DFT results

At the DD-RSH-CAM with spin-orbit coupling level, Sr3ScRhO6 (R-3c) shows a calculated bandgap energy of 5.83 eV. At the HSE06 hybrid DFT level, tetragonal garnet calcium metagermanate shows a calculated bandgap energy of 4.58 eV. According to HSE06 hybrid DFT, LiBa₃Ru₂O₉ (No. 63) has a calculated bandgap energy of 0.53 eV. According to DD-RSH-CAM with spin-orbit coupling, ThSn6Ru4Te6 (R-3) has a calculated bandgap energy of 0.36 eV. At the HSE06 hybrid DFT level, IrSiS (No. 14) shows a calculated bandgap energy of 1.84 eV. At the HSE06 hybrid DFT level, W₇MoTe₁₆ (No. 187) shows a calculated bandgap energy of 1.42 eV. According to HSE06 hybrid DFT, calcium orthostannate (No. 55) has a calculated bandgap energy of 4.50 eV. In experiments on Ca2SnO4 (Pbam), the band gap is 5.05 eV. At the r2SCAN meta-GGA level, chromium borate (No. 167) shows a calculated bandgap energy of 2.55 eV. According to r2SCAN meta-GGA, LaGaN₂ (No. 61) has a calculated bandgap energy of 2.36 eV. At the HSE06 hybrid DFT level, HgCd₃GeTe₆ (No. 113) shows a calculated bandgap energy of 1.44 eV. At the G0W0 with spin-orbit coupling level, 2H-tungsten ditelluride shows a calculated bandgap energy of 1.06 eV. In experiments on WTe2 (1T' monolayer, Pmn21), the band gap is 0.06 eV (monolayer, film, ARPES). According to r2SCAN meta-GGA, TaV₂O₆N (No. 205) has a calculated bandgap energy of 2.09 eV. At the HSE06+D3 level, Ge₆Sb₃As (No. 160) shows a calculated bandgap energy of 0.00 eV. At the HSE06+D3 level, Na₂CdSnTe₄ (No. 121) shows a calculated bandgap energy of 1.47 eV. At the HSE06 hybrid DFT level, Na2Ba3Zr(PO4)4 (P-3) shows a calculated bandgap energy of 4.06 eV. According to HSE06 hybrid DFT, LiCuF₄ (No. 140) has a calculated bandgap energy of 3.69 eV. At the r2SCAN meta-GGA level, Be₃CoSe₄ (No. 215) shows a calculated bandgap energy of 1.45 eV. At the r2SCAN+rVV10 level, CsScO(CO₃) (No. 189) shows a calculated bandgap energy of 3.96 eV. According to HSE06 hybrid DFT, BaPd3Hf4O12 (Im-3) has a calculated bandgap energy of 2.85 eV. According to G0W0 with spin-orbit coupling, Zr₃SnO₈ (No. 3) has a calculated bandgap energy of 5.71 eV. At the HSE06 hybrid DFT level, MgIn2Cl6 (R3) shows a calculated bandgap energy of 2.22 eV. At the HSE06 hybrid DFT level, SnSi4 (R-3m) shows a calculated bandgap energy of 0.49 eV. According to HSE06 hybrid DFT, NaBiSnB₁₂C₇N₁₂H₁₆ (No. 1) has a calculated bandgap energy of 0.70 eV. According to HSE06 hybrid DFT, Ga₅Al₃O₁₂ (No. 1) has a calculated bandgap energy of 4.87 eV. At the HSE06 hybrid DFT level, CsKHgGe (No. 57) shows a calculated bandgap energy of 0.69 eV. At the TASK level, Ge₆As₂P₆Se₃ (No. 157) shows a calculated bandgap energy of 0.85 eV. According to r2SCAN meta-GGA, KW₃S₃ (No. 176) has a calculated bandgap energy of 0.00 eV. At the r2SCAN meta-GGA level, HfPd₂ (No. 180) shows a calculated bandgap energy of 0.00 eV. At the r2SCAN+rVV10 level, Cu₂ZnI₄ (No. 63) shows a calculated bandgap energy of 2.11 eV. As measured, Cu2ZnI4 (I-42m) has a band gap of 3.1 eV (film, optical absorption). At the HSE06 hybrid DFT level, MoTc₂C₂ (No. 187) shows a calculated bandgap energy of 0.00 eV. According to HSE06 hybrid DFT, LiGdSiO₄ (No. 82) has a calculated bandgap energy of 6.39 eV. According to G0W0 with spin-orbit coupling, ScGa₂RhO₆ (No. 8) has a calculated bandgap energy of 3.29 eV.